| Crystal | Space group | Case | Functional | Remark | Result | experimental value |
|---|---|---|---|---|---|---|
| Rb2MnFeC6N6 | Fm-3m | +0.5% uniaxial strain along [111] | PET-OMat-S (machine-learned potential) | - | average volume per atom 16 Å³/atom | - |
| Mg4SSe2Te | R3m | - | r²SCAN | - | formation energy from the elements -1.4 eV/atom | - |
| Tl₄F₃Br | Pmmm | - | r²SCAN | - | average electron effective mass 0.36 m_0 | - |
| Pb₄S₂SeTe | R3m | R3m-ordered, unlike-pair fraction 20% | HSE | doubtful: it includes the strain energy of another functional's geometry | energy per atom referenced to the R3̄m-ordered phase with 40% unlike pairs -1.023 meV per atom | - |
| MnO3Cl | Cmc21 | - | HISS | - | calculated minimum direct band gap 3.725 eV | - |
| Co₂Ni₂CuRu₂ | Pm | - | r²SCAN | - | calculated bandgap energy 0.0 eV | - |
| Ta₂MoSe₂Te₄ | P3m1 | - | PET-OMat-S (machine-learned potential) | doubtful: it includes the strain energy of another functional's geometry | formation energy from the elements -0.4 eV/atom | - |
| orthorhombic SrCuO₂ | - | ε = -3.6% along [001], all other strain components zero | PBEsol+DMFT | - | maximum PM-phase persistent d-shell moment 0.786 Bohr magnetons; largest equal-time local magnetic moment of any d shell 0.918 Bohr magnetons | - |
| Ti5Ga2N3 | R-3m | at 4 GPa | WC | - | D(E) averaged from about 0.2 eV below to about 0.2 eV above E_F 0.508 states/eV per atom | - |
| C₉H₈BrNO | P1̄ | under 6 GPa | r2SCAN+D3(BJ) | - | calculated minimum direct band gap 2.926 eV | - |
| AgTlMnTe₂ | F222 | under 1 GPa | HSE | - | longest Te–neighbour distance in the first coordination sphere 2.816 Å; dilatation ΔV/V -3.448 % | - |
| InGa6N4As3 | R3m | - | GGA-PBEsol | - | average volume per atom 16 Å³/atom | - |
| 4H-elemental silver | - | strained +4.5% in shear between [11̄00] and [112̄0] | SCAN | - | calculated bandgap energy 0.0 eV | unstrained Ag (Fm-3m): band gap 0 eV (a metal, no gap) |
| Ga₅N₂PBi₂ | R3m | - | GGA-PBEsol | - | D(E) averaged from about 0.2 eV below to about 0.2 eV above E_F 0.272 states/eV per atom | - |
| BAl6N6Sb | R3m | - | MACE-MPA-0 (machine-learned potential) | - | lowest zone-centre optic mode frequency (negative when imaginary) 42.09 cm^-1 | - |
| Cd₂SnGeP₂Bi₂ | C2 | - | vdW-DF-C09 | - | formation energy from the elements 0.1 eV/atom | - |
| KScO₂ | P6₃/mmc | under 10 GPa | HLE17 | - | calculated minimum direct band gap 4.834 eV | - |
| sphalerite-type cadmium(II) selenide | - | biaxially strained by +0.8% in the (110) plane | evGW0@r2SCAN | - | calculated bandgap energy 1.6 eV | unstrained CdSe (zincblende, F-43m): band gap 1.7 eV (300 K) |
| Ag₄B₄TeSSe₆ | P1 | - | BEEF-vdW | - | average volume per atom 20 Å³/atom | - |
| Pt7Ni5 | Pmm2 | - | MEAM (force field) | - | average volume per atom 13 Å³/atom | - |
| Fe₂Pd₃Ni₃ | Pm | - | PET-OMat-S (machine-learned potential) | - | G_H 55.20 GPa; Young's modulus E in the Hill approximation 149.1 GPa; Poisson's ratio (Hill) 0.351; speed of sound (longitudinal, polycrystalline) 4.951 km s⁻¹; v_t (polycrystal) 2.374 km s⁻¹; Debye temperature from elastic constants 339.2 K | - |
| PdNi₅Te₆Se₂ | R3m | under 1.5 GPa | r²SCAN | - | length of lattice vector a 7.384 Å; lattice constant c 18.52 Å; volumetric mass density 7.541 g/cm3; average nearest-neighbor distance 2.451 Å; shortest Pd–neighbor distance in the first coordination shell 2.431 Å; longest Pd–neighbour distance in the first coordination sphere 2.562 Å | - |
| Nb3Mo2Cu | P4/mmm | - | HSE | - | D(E) averaged from about 0.2 eV below to about 0.2 eV above E_F 0.666 states/eV per atom | - |
| Ba₅As₂OTe | P4/mmm | - | HSE | - | elastic stiffness constant C33 62.27 GPa; elastic stiffness constant C44 16.74 GPa; Poisson's ratio (Hill) 0.255; speed of sound (longitudinal, polycrystalline) 3.589 km s⁻¹; v_t (polycrystal) 2.060 km s⁻¹; Debye temperature from elastic constants 206.2 K | - |
| VSn₄S₄Se₆ | P3m1 | - | r2SCAN+rVV10 | - | formation energy from the elements -0.5 eV/atom | - |
| Fe₂Co | I4/mmm | - | RPA@PBEsol | doubtful: it includes the strain energy of another functional's geometry | formation energy from the elements -0.1 eV/atom | - |
| GdAu₂Mg | Fm3̄m | - | r²SCAN | without LO-TO splitting | ω_max(Γ) 193 cm^-1 | - |
| ordered WGe₀.₇₅Si₁.₂₅ | Cm | biaxially strained by +2.4% in the (010) plane | r²SCAN | - | length of lattice vector a 8.128 Å; b-axis length 4.567 Å; lattice constant c 9.438 Å; volumetric mass density 10.37 g/cm3; average nearest-neighbor distance 2.636 Å; shortest Si–neighbor distance in the first coordination shell 2.623 Å | - |
| CdClI | P2₁/m | +2.4% [001] uniaxial strain | HSE06+D3 | - | calculated bandgap energy 3.3 eV | - |
| C4O6 | P21/c | - | HSE06+D3(BJ) | doubtful | hole eff. mass (directional harmonic avg.) 4.620 m_0 | - |
| MnNiSi | P6₃/mmc | - | r2SCAN-L | - | D(E) averaged from about 0.2 eV below to about 0.2 eV above E_F 0.503 states/eV per atom; near-E_F spin polarization 5.10 %; maximum site-projected spin moment 2.594 Bohr magnetons | - |
| Cu₄Ru₂NiAl₉ | P4mm | - | revTPSS | doubtful: it includes the strain energy of another functional's geometry | formation energy from the elements -0.3 eV/atom | - |